GaAl₃Sb₄ (P-4m2) | PET-MAD-S 1.6 (machine-learned potential) | average volume per atom 29.4 A^3/atom
GeBiSbTe₄ (I-4m2), P = 1 GPa | PW91 | average volume per atom 33.2 A^3/atom
SnPtSe4 (P-3m1) | LDA (remark: doubtful: it relaxed to a cell whose proportions differ from the given one's by over 8%) | average volume per atom 21.8 A^3/atom
cubic SrF2 (Fm-3m), -0.75% biaxial strain in the (001) plane | PET-OMat-S+D3(BJ) (machine-learned potential) | average volume per atom 16.3 A^3/atom; vs measured: unstrained SrF2 (Fm-3m): volume = 15.54 Å³/atom (diffraction)
cubic yttrium trihydride, ε_biax = -2.4% in the (001) plane | PBEsol | average volume per atom 8.3 A^3/atom; vs measured: unstrained YH3 (P-3c1): volume = 9.57 Å³/atom (diffraction)
NiSc (Pm-3m) | PBEsol | average volume per atom 15.2 A^3/atom; vs measured: volume = 15.94 Å³/atom (diffraction)
GeSi₇C₈ (P3m1), -2.25% axial strain in the [0001] direction | GFN1-xTB (tight binding) | average volume per atom 11.2 A^3/atom
Hf₂GeSiO₈ (I-4), ε_biax = +1.5% in the (110) plane | MACE-MPA-0 (machine-learned potential) | average volume per atom 10.4 A^3/atom